DFT results

r²SCAN run on chalcopyrite CdGeAs2 (I-42d) finished: E_form = -0.15 eV atom⁻¹; vs expt.: formation enthalpy = -64.8 kJ/mol
r²SCAN run on SnO2 (P3121) (remark: doubtful: it includes the strain energy of another functional's geometry) finished: E_form = -1.51 eV atom⁻¹; vs expt.: SnO2 (tetragonal, P42/mnm): formation enthalpy = -577.6 kJ/mol (298.15 K)
PET-OMat-S (machine-learned potential) run on CoIrSi2 (#4) finished: E_form = -0.57 eV atom⁻¹
r²SCAN run on CdSeTe3Zn3 (#160) finished: E_form = -0.60 eV atom⁻¹
GGA-PBEsol run on NiB (Cmcm) (remark: doubtful: it includes the strain energy of another functional's geometry) finished: E_form = -0.30 eV atom⁻¹; vs expt.: formation enthalpy = -46 kJ/mol (quoted from thermochemical reference data)
GGA-PBEsol run on HfO4Si (#65) finished: E_form = -2.95 eV atom⁻¹; vs expt.: HfO4Si (I41/amd): formation enthalpy = -2050 kJ/mol (powder, 298 K, drop solution calorimetry)
GGA-PBE run on rutile WO2 (P42/mnm) finished: E_form = -1.85 eV atom⁻¹; vs expt.: WO2 (P21/c): formation enthalpy = -589.6 kJ/mol (298 K, Kubaschewski thermochemical tables)
PET-OMat-S (machine-learned potential) run on Ge2Si5Sn (#38) finished: E_form = 0.08 eV atom⁻¹
GGA-PBEsol run on Ga3InSe4, atomically thin sheet finished: E_form = -0.52 eV atom⁻¹
PET-OMat-S (machine-learned potential) run on monoclinic As2Co finished: E_form = -0.31 eV atom⁻¹; vs expt.: formation enthalpy = -92.1 kJ/mol
PET-MAD-S 1.6 (machine-learned potential) run on K2Se3 (#36) finished: E_form = -0.97 eV atom⁻¹
PBE+D3(BJ) run on CoNiO4 (#10), atomically thin sheet, 1 ML finished: E_form = -0.73 eV atom⁻¹
PBEsol+D3 run on Ge3N8Sn3 (#6) finished: E_form = -0.03 eV atom⁻¹
PBE+D3(BJ) run on skippenite (Bi2Se2Te), atomically thin sheet, 1 ML finished: E_form = -0.23 eV atom⁻¹
revPBE run on Mo3N4W (#187) (remark: doubtful: it includes the strain energy of another functional's geometry) finished: E_form = -0.22 eV atom⁻¹
GGA-PBE run on Sn3N4 (I-43d) finished: E_form = 0.33 eV atom⁻¹